First-principles data

Crystal, Space group, System, Theory, Remark, Highest-frequency Γ mode without LO–TO splitting [cm⁻¹], observed
SiGe, P-3m1, +0.8% biaxial strain in the (11-20) plane, PBE, without LO-TO splitting, 462, "Si0.5Ge0.5 (diamond-type random alloy, Fd-3m): highest zone-centre phonon 490 cm⁻¹ (film, 300 K, Raman scattering)"